{"formula": "SrCaHg4", "sg": "Cm", "xc": "r2SCAN", "DOS within ~0.4 eV of EF [states/eV per atom]": 0.520, "max. Γ phonon freq. (computed cell) [cm^-1]": 165.5}
{"formula": "CaSi2", "sg": "P4332, No. 212", "xc": "PBEsol", "longitudinal sound speed in the polycrystalline material [km s⁻¹]": 6.158, "shear sound speed (polycrystalline) [km s⁻¹]": 2.905, "elastic Debye temperature θD [K]": 352.6}
{"formula": "AlB3P2Sb2", "sg": "Cmm2, No. 35", "case": "at 12 GPa", "xc": "MS1", "calculated energy gap [eV]": 0.00}
{"formula": "AsGaSiTe", "sg": "P3m1, No. 156", "case": "on the lattice of GaAsSiSe", "xc": "evGW@r2SCAN", "calculated energy gap [eV]": 0.54}
{"formula": "InSc4Te4Y3", "sg": "I4mm, No. 107", "xc": "PET-OMAD-S (machine-learned potential)", "max. Γ phonon freq. (computed cell) [cm^-1]": 273.0}
{"formula": "Be2CdTe6Zn3", "sg": "P3m1, No. 156", "xc": "r2SCAN+D3(BJ)-ATM", "calculated smallest direct gap [eV]": 1.829}
{"formula": "SnTaZr2", "sg": "Cmcm, No. 63", "xc": "HISS", "calculated energy gap [eV]": 0.00}
{"formula": "VZn3", "sg": "P63/mmc, No. 194", "xc": "r2SCAN", "theoretical density [g/cc]": 7.451, "nearest-neighbor distance averaged over all atoms [angstrom]": 2.671, "lattice parameter a [angstrom]": 5.409, "c [angstrom]": 4.346, "minimum Zn–neighbor distance d_min [angstrom]": 2.671}
{"formula": "hollandite O2Ti", "xc": "GW (G0W0 from r2SCAN)", "calculated smallest direct gap [eV]": 4.332, "experiment": "O2Ti (anatase, I41/amd): smallest direct gap = 3.98 eV (experiment quoted from earlier work)"}
{"formula": "HfZn4Zr3", "sg": "Im-3m, No. 229", "xc": "r2SCAN", "DOS within ~0.2 eV of EF [states/eV per atom]": 0.235}
{"formula": "Mo5Sc", "sg": "C2/m, No. 12", "case": "+0.75% biaxial strain in the (001) plane", "xc": "PBEsol", "remark": "without LO-TO splitting", "highest phonon wavenumber at q = 0 (without LO–TO splitting) [cm^-1]": 290}
{"formula": "Cl4InK2Rb", "sg": "P2/m, No. 10", "case": "+1.5% biaxial strain in the (001) plane", "xc": "PBEsol", "lowest q = 0 optical phonon frequency ν_opt (minus sign if imaginary) [cm^-1]": 30.34, "average high-frequency dielectric constant": 2.906, "mean long-wavelength refractive index": 1.705}
{"formula": "Ra3S4Sr", "sg": "Cmmm, No. 65", "xc": "PBEsol", "directionally averaged hole effective mass (harmonic mean) [m₀]": 0.635, "isotropic shear modulus μ (Hill approximation) [GPa]": 24.75, "Hill-averaged Young's modulus [GPa]": 62.68, "Hill-averaged Poisson ratio": 0.266, "longitudinal sound speed in the polycrystalline material [km s⁻¹]": 3.702}
{"formula": "3R-MoTe2", "case": "+1.5% biaxial strain in the (0001) plane", "xc": "PBEsol+DMFT", "largest paramagnetic-state d-shell local moment at long times [μB]": 0.000, "largest instantaneous d-shell moment m_inst [μB]": 1.796}
{"formula": "MgO4S", "sg": "I-4, No. 82", "case": "-1% uniaxial strain along [001]", "xc": "OFR2", "E(ε) − E(0) [meV atom⁻¹]": 0.088, "uniaxial normal stress (compression negative) [GPa]": -0.127}
{"formula": "GeS", "sg": "P3m1, No. 156", "case": "+1% biaxial strain in the (0001) plane", "xc": "PBEsol on HSE06 bands + SOC", "remark": "doubtful", "electron mobility μe normal to the strain plane at 300 K [cm²/(V s)]": 66.76}